Computed values

[DFT (PBEsol)] Cr₃NbC₄ (Pmmm, no. 47): DOS within ~0.2 eV of EF = 0.841 states/eV per atom, spin polarization ratio near the Fermi energy = 45.05 %, largest on-site spin moment = 1.559 μB
[DFT (PBE)] AlB₅P₆ (Amm2, no. 38), under 1.5 GPa: DOS within ~0.4 eV of EF = 0.078 states/eV per atom
[DFT (r2SCAN)] Al₂Hf₄CN (P3̄m1, no. 164) (remark: doubtful: it includes the strain energy of another functional's geometry): formation enthalpy = -1.01 eV atom⁻¹
[DFT (PBEsol)] Ru₂WTi (P4/mmm, no. 123): ρ_calc = 12.57 g/cm³, avg. NN distance rNN = 2.625 Å, lattice constant a = 2.955 Å, lattice parameter c = 6.563 Å, average distance from the W site to its 14 nearest neighbors = 2.870 Å
[PBE+D3(BJ)] WSSe (R3m, no. 160): calculated energy band gap = 0.83 eV [expt.: WSSe (R3m): optical gap 1.77 eV (film, 1 layer, 295 K, micro-photoluminescence peak)]
[revPBE] HfSnO4, sheet: calculated energy band gap = 2.83 eV
[DFT (r2SCAN)] dyscrasite (Ag₃Sb) (Pmm2, no. 25), uniaxial strain ε = -1.6% along [100]: lattice constant a = 3.138 Å, b lattice parameter = 4.739 Å, lattice parameter c = 5.274 Å, ρ_calc = 9.429 g/cm³, avg. NN distance rNN = 2.925 Å, shortest Sb–X distance (X in the first shell) = 2.968 Å [expt.: Ag3Sb (Pmm2): a = 3.008, b = 4.828, c = 5.214 Å (diffraction, on the paper's own axes); unstrained Ag3Sb (dyscrasite, Pmm2): density 9.74 g/cm³]
[PET-OMAD-S+D3(BJ) (machine-learned potential)] AlGa₅N₆ (Cm, no. 8) (remark: without LO-TO splitting): highest optical phonon frequency at Γ = 727 1/cm